EAM (force field) run on CoFe (P2/c) finished: volume = 11.4 Å³/atom [observed: CoFe (Pm-3m): volume = 11.66 Å³/atom (diffraction)]